DFT results

- ZrSnS$_3$ (Pnma): revPBE (remark: it relaxed far from the starting structure; the highest of several in any direction) Γ-point LO phonon wavenumber 317 1/cm
- scheelite-type lead tungstate (I4$_1$/a): PBE+U calculated lowest direct bandgap 3.59 eV; vs observed: band gap = 4.7 eV (thermoluminescence and photocurrent)
- cubic cobalt(II) oxide (Fm-3m): PBEsol+U (remark: of the electrons alone, at long wavelengths, on the crystal relaxed again in that) optical index n 2.54; vs observed: refractive index = 2.3 (at 589 nm)
- Ba$_2$BiFeS$_5$ (Pnma): revPBE lattice parameter a 12.402 Å, cell parameter along the b axis 8.973 Å, c 9.246 Å; vs observed: a = 12.096, b = 8.893, c = 8.824 Å (orthorhombic Pnma, powder, 300 K, synchrotron XRPD Rietveld, on the paper's own axes)
- Ca4Al6WO16 (I-43m): SCAN heat of formation -3.21 eV per atom
- chalcopyrite zinc germanium phosphide (I-42d): RPBE mean atomic volume 21.1 Å^3/atom; vs observed: volume = 20.05 Å³/atom (diffraction)
- monoclinic chromium(II) sulfide: r2SCAN+D4 lattice parameter a 3.751 Å, cell parameter along the b axis 5.874 Å, c 5.995 Å, interaxial angle β 99.61 °
- Cu2CeSi2 (I4/mmm, No. 139): BEEF-vdW (remark: in its own antiferromagnetic order) net spin moment 0.00 μ_B/atom
- gadolinium cuprate (Gd$_2$CuO$_4$) (I4/mmm): GGA-PBEsol Gd spin moment 6.76 Bohr magnetons, Cu spin moment 0.00 Bohr magnetons
- MgAl2O4 spinel (Fd-3m): PBE0 calculated lowest direct bandgap 7.96 eV
- orthorhombic yttrium orthoferrite (Pnma): PBE+D3 (remark: without LO-TO splitting) ω$_{max}$(Γ) 556 1/cm
- CdI2-type VCl2 (P-3m1): vdW-DF2 heat of formation -1.51 eV per atom; vs observed: formation enthalpy = -452 kJ/mol (298 K)
- Cs2NaBiCl6 (Fm-3m): r²SCAN lattice parameter a 10.894 Å; vs observed: a = 10.843 Å (298 K, diffraction)
- alpha-sodium thiophosphate: rVV10 lattice parameter a 6.936 Å, c 7.073 Å; vs observed: a = 6.954, c = 7.088 Å (298 K, powder XRD)
- Ta4AlC3 (P63/mmc): rev-vdW-DF2 c$_{33}$ 379 GPa, c$_{44}$ 177 GPa, c$_{66}$ 149 GPa
- scheelite-type SrMoO4 (I41/a): LAK (remark: without LO-TO splitting) ω$_{max}$(Γ) 892 1/cm; vs observed: highest zone-centre phonon = 886 cm⁻¹ (powder, FT-Raman)